Calculated properties

GeI2La2 (R-3m, #166)
functional: HSE06 hybrid DFT
theoretical energy band gap: 0.67 eV

Tm2YScO6 (P-1)
functional: DFT (PBE)
remark: 4f moments left out
net spin moment: 0.00 μB/atom

thallium(I) orthovanadate (P6_3, #173)
functional: DFT (PBE)
formation energy: -1.56 eV per atom

Ni3Sn-type LaAl3 (P63/mmc)
functional: DFT (PBE)
formation energy: -0.45 eV per atom
lab value: formation enthalpy = -176 kJ/mol, or -0.456 eV/atom (powder, direct calorimetry)